[r2SCAN+rVV10] InNbS₃ [P2₁/m]: calculated bandgap energy = 0.0 eV
[DFT (r2SCAN)] CoPt3 [Pm-3m], +1% biaxial strain in the (110) plane (remark: doubtful: the cells may be in different spin or electronic states, so their differences needn't come from the stated change): mean in-plane stress σ∥ (positive = tensile) = 5.292 GPa
[hybrid DFT (HSE06)] BaCaSb [P4/nmm]: calculated bandgap energy = 0.0 eV
[LAK] Ag₂AuSn [P3m1], at the lattice parameters of Ag₂CuSn: calculated bandgap energy = 0.0 eV
[DFT-PBEsol] HfZr₂CrC₄ [P-1], P-1 ordering: density of states N(E) averaged over approximately EF ± 0.4 eV = 0.383 states/eV per atom, degree of spin polarisation around EF = 43.94 %, largest atomic spin magnetic moment = 1.485 μB, E − E(C2/m ordering) = 10.11 meV/atom
[DFT (LDA)] InGa₂NAsP [Pm], Pm site ordering, fraction of unlike pairs = 56% (remark: doubtful: it includes the strain energy of another functional's geometry): energy difference ΔE with respect to the Pm arrangement having 67% dissimilar-atom pairs = -0.878 meV/atom
[DFT-PBEsol] CeCoSi [P4/nmm], uniaxially strained by +1.5% along [001]: net magnetic moment μ = 0.4 μ_B/atom
[HSE12s] SbN9 [R-3], at 2 GPa: energy at which optical absorption first reaches 10 per micrometre = 4.424 eV, reflectance (589 nm) = 15.14 %, 589 nm refractive index = 2.274, k (589 nm) = 0.000, 193 nm refractive index = 2.135, k (193 nm) = 1.240
[DFT (r2SCAN)] Li₅MnPt₆ [Immm], at the lattice parameters of Mg₅MnPt₆: calculated bandgap energy = 0.0 eV
[PET-OMAD-S (machine-learned potential)] Mg₄In₄Sn [Cm]: E_f = -0.1 eV per atom
[MACE-MPA-0 (machine-learned potential)] Pd₂AgCu₃ [P4/mmm] (remark: without LO-TO splitting): highest-frequency Γ mode without LO–TO splitting = 197 cm-1
[DFT (r2SCAN)] Y₂Zn₁₇ [R-3m], (0001) biaxial strain, ε = -1.2%: lattice parameter a = 8.760 Å, cell parameter along the c axis = 13.03 Å, density ρ = 7.418 g/cc, average nearest-neighbour interatomic distance = 2.587 Å, minimum first-shell distance around Zn = 2.492 Å, maximum first-shell Zn–neighbour separation r_max = 3.096 Å; vs measured: unstrained Y2Zn17 (R-3m): a = 8.972, c = 13.141 Å (diffraction)
[r2SCAN+rVV10] ordered Ga₀.₅Al₀.₅Se [P-6m2]: calculated bandgap energy = 1.4 eV
[DFT (r2SCAN)] YSc₄N₅ [R-3m], uniaxially strained by +2% along [1-100]: lattice parameter a = 3.291 Å, cell parameter along the c axis = 39.63 Å, density ρ = 4.595 g/cc, average nearest-neighbour interatomic distance = 2.284 Å, minimum first-shell distance around Sc = 2.274 Å, maximum first-shell Sc–neighbour separation r_max = 2.315 Å
[DFT-PBEsol] PaAsSe [P4/nmm]: Debye temperature derived from elastic moduli = 276.4 K
[optB88-vdW] SrVF₆ [R-3m], ↑↓↑↓ spin stacking of (10-11) planes: largest atomic spin magnetic moment = 0.904 μB
[DFT-PBEsol] ordered MgSe₀.₅S₀.₅ [P-4m2], uniaxially strained by -3% along [100]: me* = 0.23 m_0
[r2SCAN+rVV10] FeMoSe4Cl [P4/nmm]: calculated bandgap energy = 0.0 eV
[DFT (r2SCAN)] CrPt₄CoP [P4/mmm], at the lattice parameters of CrPt₄PdP: net magnetic moment μ = 0.8 μ_B/atom
[hybrid DFT (HSE06)] Na₂SrSe₂ [P-3m1], (11-20) biaxial strain, ε = -1% (remark: doubtful: two programs disagree under PBEsol): harmonic mean of the directional hole effective masses = 0.698 m_0
[DFT (r2SCAN)] ordered Sr₀.₂₅Ca₀.₇₅Po [Pm-3m], (110) biaxial strain, ε = +1.5%: volume per atom = 37 Å3/atom
[Stillinger-Weber (force field)] Hg₆S₂SeTe₃ [P3m1] (remark: without LO-TO splitting): highest-frequency Γ mode without LO–TO splitting = 325 cm-1
[rigid-ion Morse (force field)] Sr₄ZnO₅ [I4] (remark: without LO-TO splitting): highest-frequency Γ mode without LO–TO splitting = 491 cm-1
[DFT (r2SCAN)] Ba₃Ga₂Ge₂ [Immm], at the lattice parameters of Ba₃Al₂Ge₂: density of states N(E) averaged over approximately EF ± 0.2 eV = 0.333 states/eV per atom, modulus of rigidity (Hill average) = 23.06 GPa, Young's modulus (Voigt–Reuss–Hill average) = 55.81 GPa, polycrystalline Poisson's ratio ν (Hill average) = 0.210, longitudinal sound speed in the polycrystalline material = 3.494 km/s, polycrystalline transverse sound velocity = 2.116 km/s
[DFT-PBEsol] Sc₃Ni₂Cu [P-3m1], (0001) biaxial strain, ε = -1.6%: density of states N(E) averaged over approximately EF ± 0.4 eV = 0.705 states/eV per atom, E(ε) − E(0) = 4.692 meV/atom, mean in-plane stress σ∥ (positive = tensile) = -3.156 GPa
[hybrid DFT (HSE06)] MnFeAu₄Pd₃ [P-1], P-1 site ordering, fraction of unlike pairs = 67% (remark: doubtful: it includes the strain energy of another functional's geometry): E − E(Cm ordering) = -0.421 meV/atom
[r2SCAN+D3(BJ)] 1T-TiS₂: density ρ = 3.261 g/cc, average nearest-neighbour interatomic distance = 2.416 Å, lattice parameter a = 3.403 Å, cell parameter along the c axis = 5.685 Å, min. NN distance for Ti = 2.416 Å; vs measured: density 3.22 g/cm³ (approximate), a = 3.411 Å (powder X-ray diffraction)
[DFT-PBEsol] Fe3NiSi4 [R3]: E_f = -0.6 eV per atom
[hybrid DFT (HSE06)] PbSn2HgTe4 [Cmmm]: calculated bandgap energy = 0.0 eV
[GW (G0W0 from PBEsol)] Ag₂PbSiO₄ [I-4], at p = 12 GPa: calculated bandgap energy = 2.0 eV
[DFT (LDA)] BaNiO2 [Cmcm], +0.8% biaxial strain in the (100) plane (remark: doubtful: the gap is so narrow that the bands may be inverted): me* = 1.35 m_0
[DFT (r2SCAN)] MgLa2ZrO6 [R-3], +0.5% biaxial strain in the (0001) plane: calculated bandgap energy = 4.7 eV